formula; symmetry; system; theory; remark; result; measured
Ru-Co-Al compound Ru4CoAl5; #123; -; DFT-r2SCAN; -; volume 12.9 Å³ per atom; -
cesium ruthenium chloride Cs2RuCl6; #225; (110) facet, 7.2 Å thick film; r²SCAN+D3(BJ); -; largest spin moment on one atom 1.450 μB; -
Sc-Rh-Co compound Sc3RhCo2; #123; -; MACE-MPA-0 (machine-learned potential); without LO-TO splitting; highest zone-center phonon 259 cm⁻¹; -
pyrite-type MgO2; -; yttrium dopant on a magnesium site (YMg), 1-in-16 replacement; MN15-L; -; "calculated widest gap near the Fermi level 3.900 eV; calculated gap between filled and empty levels 0.000 eV"; MgO2 (Pa-3): optical gap = 4.41 eV (nanostructure, UV-Vis absorption)